Computed values

Formula & Symmetry & System & Theory & Remark & net spin moment [μB/atom] & experimental value \\
\hline
CrAgTe$_{2}$ & P$\bar{3}$m1 & (11$\bar{2}$0) slab, 6.3 Å film & PBEsol & - & 0.8 & - \\
AgCrSeTe & R3m & (11-20) surface, 7.5 Å film & LDA & - & 0.8 & - \\
TiBrCl & P4/nmm & (100) surface, 11.5 Å film & PBEsol & - & 0.7 & - \\
NbTiO$_{4}$ & I$\bar{4}$m2 & (100) slab, 5.9 Å film & PBE & - & 0.0 & - \\
FeCoNi & I4mm & - & PBEsol & - & 1.6 & Fe0.3333Co0.3333Ni0.3333 (alloy, Fm-3m): saturation moment per atom 1.7 μB (5 K, SQUID magnetometry) \\
Mn2FeNi & P4/mmm & - & LDA & - & 1.7 & - \\
VSnS4 & P2/m & sheet, 3 layers & r2SCAN & - & 0.2 & - \\
Ta & - & (111) film, about 10 Å thick, with Fe for the outermost Ta & PBE & doubtful & 0.3 & - \\
AgP2VSe6 & C2 & - & HSE03 & - & 0.2 & saturation moment per atom 0.15 μB (isothermal magnetization) \\
FeMnGe$_{4}$ & I422 & - & PBEsol & - & 0.4 & - \\
C14 Laves phase Fe$_{2}$Nb & - & (10$\bar{1}$0) slab, 8.1 Å film & LDA & - & 0.7 & - \\
CrYO$_{3}$ & Pnma & (100) slab, 11.2 Å film & PBE & not the ground state & 0.6 & - \\